First-principles data

Zr2CrN (space group P6_3/mmc, #194) by PET-OMat-S (machine-learned potential) (remark: not the ground state) => shear modulus (Hill average) 61.11 GPa, Young's modulus (Hill average) 154.0 GPa, elastic constant C11 224.8 GPa, elastic constant C12 104.2 GPa, elastic constant C13 29.46 GPa, elastic constant C33 202.7 GPa
Ag2AuSbTe4 (space group I-42m, #121) by r2SCAN => density of states within about 0.2 eV of the Fermi level 0.273 states/eV per atom
C10H8Cl2CuI2N2 (space group P-1, #2), uniaxial strain ε = +0.5% along [100] by optB88-vdW => magnetic moment 0.04 μB per atom
C3S8 (space group P-1) by HSE06+D3 => lattice constant a 4.572 Å, lattice constant b 9.175 Å, lattice constant c 12.06 Å, density 1.972 g/cm³, mean distance to the nearest neighbour 1.732 Å; vs expt.: a = 4.42, b = 9.136, c = 11.762 Å (X-ray diffraction, on the paper's own axes)
Fe5Ni6Al (space group Immm), -0.75% uniaxial strain along [001] by HSE06 => computed band gap 0.00 eV
CsAuMnTe2 (space group Cmme), spins parallel by LDA+U => magnetic moment 1.00 μB per atom
TiNbZn4 (space group F-43m, #216) by r2SCAN => volume 14.7 Å³ per atom
TaZrTi2O8 (space group P422) by SevenNet-l3i5 (machine-learned potential) => volume 10.5 Å³ per atom